Computed values

[SevenNet-l3i5 (machine-learned potential)] Ga2Co4Fe3 (space group P-3m1, no. 164): volume per atom = 11.7 Å³/atom
[DFT-r2SCAN] AgYSe2 (space group C2/m, no. 12), (100)-plane biaxial strain: +1.5%: volume per atom = 26.7 Å³/atom
[PET-MAD-S 1.6+D3(BJ) (machine-learned potential)] C6Al2Cl10N2S4 (space group P-1, no. 2), at p = 1.5 GPa: volume per atom = 20.0 Å³/atom; vs measured: C6Al2Cl10N2S4 (P-1) at ambient pressure: volume = 22.63 Å³/atom (293 K, diffraction)
[DFT-r2SCAN] Sn2SeS3 (space group Pmc2_1, no. 26): volume per atom = 23.5 Å³/atom